crystal & symmetry & case & theory & remark & result & measured \\
\hline
AgCu3S2 & R-3m & on the lattice of NaCu3S2 & r2SCAN & - & mean distance to the closest neighbouring atom 2.402 Å; average distance from the Ag site to its 8 nearest neighbors 2.904 Å & - \\
KCr2F7 (potassium chromium fluoride) & Cmmm & at the lattice parameters of KTi2F7 & PBEsol & - & N(E) within ~0.2 eV of EF 0.229 states/eV per atom; spin polarisation near the Fermi level 100 %; largest single-site spin moment (m_max) 2.566 Bohr magnetons & - \\
ordered FeSi0.75Ge1.25 & C2 & - & HSE06 & - & calculated minimum direct energy gap 0.808 eV & - \\
Sc2Se2S & R3m & - & sX-LDA & - & electron band mass 0.61 m₀ & - \\
titanium orthosilicate & P21 & - & SevenNet-0 (machine-learned potential) & without LO-TO splitting & maximum zone-center phonon frequency (no LO-TO splitting) 1176 1/cm & - \\
Ta4Al2CN & P312 & - & PET-OMat-S (machine-learned potential) & - & vt (polycrystal) 2.876 km s⁻¹; θD^el 392.4 K & - \\
Pt4Cu3Sn intermetallic & I4/mmm & - & PBEsol & - & average volume per atom 14 Å³ per atom & - \\
CH3I & P21/c & - & HSEsol & - & calculated minimum direct energy gap 4.382 eV; hole conductivity effective mass (directional harmonic mean) 1.692 m₀ & - \\
Mn2Co5Pt intermetallic & P4mm & (110) biaxial strain, ε = +2% & PBEsol & - & magnetic moment per atom 1.9 Bohr magnetons per atom & - \\
CsIn3 & I-4m2 & -0.5% uniaxial strain along [001] & r2SCAN & - & calculated minimum direct energy gap 0.319 eV & - \\
In3S (indium sulfide) & Imm2 & - & PBEsol & - & average volume per atom 25 Å³ per atom & - \\
C10H16N4O4 & P21/c & at 3 gigapascals & HSE06+D3(BJ) & - & minimum optical phonon frequency ω_min at the Γ point (imaginary modes negative) 22.41 1/cm & - \\
Au3RuF7 & Imm2 & - & r2SCAN & - & magnetic moment per atom 0.2 Bohr magnetons per atom & - \\
CrMn2Co intermetallic & Fm-3m & - & r2SCAN & doubtful & local orbital moment on the most magnetic species 0.010 Bohr magnetons & - \\
TaPt6Sn intermetallic & P4/mmm & - & PBEsol & - & N(E) within ~0.2 eV of EF 0.538 states/eV per atom; arithmetic mean of the Voigt and Reuss shear moduli 76.18 GPa; polycrystalline Young's modulus (Hill) 207.2 GPa; elastic stiffness c11 355.1 GPa; elastic stiffness c12 201.7 GPa; elastic stiffness c13 192.9 GPa & - \\
niobium phosphide & Pnma & - & HISS & - & calculated bandgap 0.0 eV & NbP (I41md): band gap 0 eV (a metal, no gap) \\